DFT results

ZrHfO4 (space group I41/a); PBEsol; static relative permittivity 55.3; vs expt.: Hf0.5Zr0.5O2 (alloy, mixed orthorhombic/tetragonal): static permittivity 61 (298 K, 10 nm ALD film, oxygen-deficient (0.1 s ozone dose), 1 kHz, zero bias, small-signal capacitance)
sinoite (Si₂N₂O), -1.2% axial strain in the [010] direction; PBE; static relative permittivity 6.2; vs expt.: unstrained Si2N2O (Cmc21): static permittivity 6.17 (dielectric measurement at 1 MHz)
RbLaS₂ (space group R3̄m), -1.6% axial strain in the [0001] direction; PBEsol; static relative permittivity 12.4
GaAgO₂ (space group P6₃/mmc), lattice fixed to that of ScAgO₂; r²SCAN; static relative permittivity 13.8
anatase-type ZrO₂ (space group I4₁/amd), +1% axial strain in the [001] direction; PBEsol; static relative permittivity 15.4; vs expt.: unstrained ZrO2 (phase not stated): static permittivity 25
ordered MoSe₁.₅Te₀.₅ (space group P3m1), -0.8% equibiaxial strain in (0001); PBE+D3(BJ) (remark: doubtful); static relative permittivity 16.5
ordered Mg₀.₇₅Zn₀.₂₅O (space group Cmmm), -1.2% equibiaxial strain in (001); PBE; static relative permittivity 13.7
SrHfO₃ (space group Imma), +1% [100] uniaxial strain, lateral dimensions fixed; PBEsol; static relative permittivity 35.7; vs expt.: unstrained SrHfO3 (orthorhombic perovskite, Pnma): static permittivity 26.2 (300 K, parallel-plate capacitance)